DFT results

Within PBE+D3, rhombohedral MgLi2Si2O6 (space group R-3, No. 148) is found to have a conduction-band effective mass of 0.45 m0. Within PBE, monoclinic AlMg (space group P2/m, No. 10) (-0.5% uniaxial strain along [001]) (remark: doubtful) is found to have a mean density of states in a window of roughly ±0.2 eV centred on E_F of 0.449 states/eV per atom. Within PBE, tetragonal CuCaO2 (space group P4/mmm, No. 123) is found to have a mean density of states in a window of roughly ±0.2 eV centred on E_F of 0.175 states/eV per atom and a Fermi velocity averaged over the Fermi surface of 6.705 10⁵ m/s. Within MACE-MPA-0 (machine-learned potential), monoclinic Ta2YLuO8 (space group C2, No. 5) (on the lattice of ScYTa2O8) (remark: without LO-TO splitting) is found to have a highest-frequency Γ mode without LO–TO splitting of 804 cm^-1. stishovite (silicon dioxide) was studied in PET-OMat-S (machine-learned potential), where its V/N equals 8.1 Å3/atom. Measurements on it find a volume of 7.76 Å³/atom (diffraction). Within r2SCAN, rhombohedral SnSb2Te4 (space group R-3m, No. 166) is found to have a calculated minimum direct energy gap of 0.241 eV. Within LAK, diamond (carbon) (remark: without LO-TO splitting) is found to have a highest-frequency Γ mode without LO–TO splitting of 1341 cm^-1. As measured, it has a highest zone-centre phonon of 1333 cm⁻¹ (diamond, single crystal, confocal micro-Raman). Within PBEsol, tetragonal ordered Ta0.5Nb0.5C (space group P4/mmm, No. 123) (+1.5% uniaxial strain along [110], other dimensions held) is found to have a calculated bandgap of 0.00 eV. SrS (space group Fm-3m) (on the lattice of SrSe) was studied in PBE, where its calculated minimum direct energy gap equals 2.977 eV. In experiments on unstrained SrS (NaCl type, Fm-3m), the smallest direct gap is 4.83 eV (single crystal, 2 K, direct gap at X point). Within SevenNet-0 (machine-learned potential), ceria (cerium(IV) oxide) (space group Fm-3m, No. 225) (+1% biaxial strain in the (111) plane) is found to have a strain energy of 1.596 meV atom⁻¹ and a mean in-plane stress σ_∥ (positive = tensile) of 1.855 GPa. Within r2SCAN, K2Bi2Ni2O7 (space group P-3m1) is found to have a maximum spin magnetic moment on a single atom of 1.860 Bohr magnetons. triclinic Cr3CoLi2O8 (space group P-1, No. 2) was studied in PBE+U, where its net magnetic moment μ equals 0.50 μB per atom.